DFT results

Within r2SCAN, NiIrHfSi3 (R3m) is found to have a volume of 15.6 Å³/atom.
VPd2 (Immm) was studied in LDA, where its volume equals 13.5 Å³/atom. Measurements on it find a volume of 14.18 Å³/atom (diffraction).
Within r2SCAN, ZnMnSr2O2SeS (P3m1) (superlattice period 2 + 2) is found to have a volume of 20.5 Å³/atom.
PtPdV6 (P-4m2) (superlattice period 2 + 2) was studied in PET-OMAD-S (machine-learned potential), where its volume equals 13.4 Å³/atom.
ordered GaAs0.5Sb0.5 (R-3m) was studied in PBEsol, where its volume equals 20.9 Å³/atom.
AgCa2O3 (C2/m) was studied in SevenNet-l3i5 (machine-learned potential), where its volume equals 14.0 Å³/atom.
Within PBEsol, MoTaC2 (P-6m2) (superlattice period 2 + 2) is found to have a volume of 10.7 Å³/atom.
Within LDA, CuRbC2 (P42/mmc) is found to have a volume of 22.9 Å³/atom. When CuRbC2 (P42/mmc) is measured, the volume is 25.13 Å³/atom (diffraction).
Within EAM (force field), PtNiCoFe (Pmm2) (superlattice period 1 + 1) is found to have a volume of 11.7 Å³/atom.
Within HSE06, ZnAuPt2 (P4/mmm) is found to have a volume of 15.4 Å³/atom.
Within r2SCAN, ZrSrN2 (R-3m) is found to have a volume of 14.6 Å³/atom.
TiVN2 (R-3m) (1 + 1 superlattice) was studied in PET-OMat-S (machine-learned potential), where its volume equals 9.2 Å³/atom.
Within MS2, 3R-AlCuO2 is found to have a volume of 9.9 Å³/atom. When it is measured, the volume is 10.04 Å³/atom (diffraction).
Within PBEsol, ZnCdCa2Se4 (Pmm2) is found to have a volume of 29.6 Å³/atom.
Within EAM (force field), Cu3PdMg2 (R-3m) is found to have a volume of 15.7 Å³/atom.
Within r²SCAN+rVV10, CdI2-type GeI2 (P-3m1) is found to have a volume of 35.6 Å³/atom. In the lab, GeI2 (P-6m2) shows a volume of 32.94 Å³/atom (diffraction).